Task: estimate the GW (G₀W₀@LDA) result for trigonal Ga₂AlPAs₂ in P3m1.
Answer: calculated E_gap 1.2 eV

Q: What does PBE give for cubic HfSiO₄ in F4̄3m (+2% biaxial strain in the (111) plane, other dimensions held)?
A: The calculated E_gap is 4.7 eV.
In experiments on unstrained HfSiO4 (amorphous), the band gap is 6.0 eV.

Q: What does r²SCAN give for InB2N2P in Cm?
A: The calculated E_gap is 1.0 eV.

Q: What does GW (G₀W₀@PBE) give for orthorhombic BaPbSn₂O₆ in Amm2?
A: The calculated E_gap is 2.3 eV.

Q: What does PBE give for InGaAs2 in P3m1 (-1% biaxial strain in the (0001) plane)?
A: The calculated E_gap is 0.0 eV.
In experiments on unstrained Ga0.5In0.5As (alloy, F-43m), the band gap is 0.81 eV.

Q: What does GW (G₀W₀@PBE) give for ScYAl2O6 in I-42m?
A: The calculated E_gap is 5.1 eV.

Task: estimate the HSE06 result for tetragonal Rb₅Cd₂As₃ in I4/mmm.
Answer: calculated E_gap 0.0 eV

Task: estimate the WC result for L12 Pd₃Fe (+2.4% biaxial strain in the (001) plane, other dimensions held).
Answer: calculated E_gap 0.0 eV
In experiments on unstrained Pd3Fe (Pm-3m), the band gap is 0 eV (a metal, no gap).

Task: estimate the LDA result for V3B4 in Immm (-2% biaxial strain in the (010) plane).
Answer: calculated E_gap 0.0 eV

Q: What does r²SCAN0 give for dolomite-type BaB2TiO6 in R-3 (+3% uniaxial strain along [0001], other dimensions held)?
A: The calculated E_gap is 5.4 eV.

Task: estimate the r²SCAN result for monoclinic Hf₂Ta₃MoC₆ in Cm.
Answer: calculated E_gap 0.0 eV

Task: estimate the HSE06@PBE result for hexagonal Na₆ZnS₄ in P6₃mc.
Answer: calculated E_gap 3.2 eV
In experiments on it, the band gap is 3.47 eV (diffuse reflectance).

Task: estimate the PBE result for HfNb4N5 in I4/m (+1.5% shear strain between [001] and [100]).
Answer: calculated E_gap 0.0 eV

Q: What does HSE06 give for CuAu-ordered AlInAs2 in P-4m2 (+1.6% uniaxial strain along [110])?
A: The calculated E_gap is 1.3 eV.

Task: estimate the LDA (VWN) result for trigonal ordered Zr₀.₅Ti₀.₅S₂ in P3̄m1 (+3.6% shear strain between [0001] and [1-100]).
Answer: calculated E_gap 0.0 eV

Task: estimate the PBEsol result for trigonal PbSiGe₂ in P3m1 (-1.6% uniaxial strain along [1-100]).
Answer: calculated E_gap 0.0 eV